First-principles data

| Compound | Symmetry | System | Method | Remark | RPBE equilibrium volume [Å3/atom] | ΔE$_f$ (RPBE) [eV atom⁻¹] | experiment |
|---|---|---|---|---|---|---|---|
| rock-salt ScS | - | compare: structure | RPBE | - | 18.27 | -1.759 | volume 17.23 Å³/atom (diffraction), formation enthalpy -413 kJ/mol (powder, 298 K, mass-loss Knudsen effusion) |
| Sn$_2$TiO$_4$ | P4$_2$/mbc | compare: mixture | RPBE | - | 16.55 | -1.886 | - |
| Sc$_3$SeS$_2$ | Immm | compare: mixture | RPBE | - | 19.26 | -1.661 | - |
| AuGe4 | Ccce | compare: elements | RPBE | - | 20.20 | 0.168 | - |
| Pd$_4$CaTe$_2$ | P4$_2$/mnm | compare: mixture | RPBE | - | 20.87 | -0.599 | - |
| AlB2-type TaB2 | P6/mmm | compare: mixture | RPBE | - | 9.35 | -0.634 | volume 8.98 Å³/atom (diffraction), formation enthalpy -194.7 kJ/mol (298 K, calorimetry) |
| NiAs-type ScTe | - | compare: elements | RPBE | - | 26.57 | -1.121 | - |
| TiBi$_2$O$_5$ | Cmc2$_1$ | compare: mixture | RPBE | - | 18.00 | -1.803 | - |
| InCdAsS | R3m | compare: mixture | RPBE | - | 28.97 | -0.421 | - |
| Mo$_6$NdTe$_8$ | R-3 | compare: mixture | RPBE | 4f levels left out | 26.07 | -0.352 | - |
| Sn$_2$ZnTm | P4/nmm | compare: mixture | RPBE | 4f levels left out | 23.79 | -0.366 | - |